Calculated properties

According to DFT-r2SCAN, AgSbTe (Pnma, no. 62) has an energy of formation of -0.06 eV/atom.
At the r²SCAN+rVV10 level, MnGaB (C2/m, no. 12) shows an energy of formation of -0.07 eV/atom.
At the DFT-PBEsol level, V$_4$AlInC$_2$ (P$\bar{3}$m1, no. 164) (2 + 2 superlattice) shows an energy of formation of -0.50 eV/atom.
At the TPSS level, Fe$_2$NiAl (F$\bar{4}$3m, no. 216) shows an energy of formation of -0.29 eV/atom.
According to DFT-PBEsol, LaScAl$_4$ (Pmma, no. 51) (2 + 2 superlattice) has an energy of formation of -0.46 eV/atom.
At the PET-OMAD-S (machine-learned potential) level, Cu2CdGeSe2S2 (P-42m) (2 + 2 superlattice) shows an energy of formation of -0.38 eV/atom.
According to DFT-PBEsol, BaSi$_2$ (P6/mmm, no. 191) has an energy of formation of -0.40 eV/atom. Experiment gives BaSi2 (Pnma) a formation enthalpy of -140 kJ/mol (powder, Knudsen effusion vapour pressures).
At the BLYP level, MoWB (P4/mbm, no. 127) (1 + 1 superlattice) (remark: doubtful: it includes the strain energy of another functional's geometry) shows an energy of formation of -0.19 eV/atom.
At the rVV10 level, a sheet of Ni3GaTe2 shows an energy of formation of -0.17 eV/atom.
According to MACE-MPA-0 (machine-learned potential), AuAl (P21/m) (remark: doubtful) has an energy of formation of -0.40 eV/atom. In the lab, AuAl (phase not stated) shows a formation enthalpy of -77.4 kJ/mol, or -0.401 eV/atom (assumed ordered).
At the SevenNet-0+D3(BJ) (machine-learned potential) level, NbSe2H (R3m) shows an energy of formation of -0.71 eV/atom.
At the DFT-PBEsol level, Sc$_2$AsBi (R$\bar{3}$m, no. 166) shows an energy of formation of -1.05 eV/atom.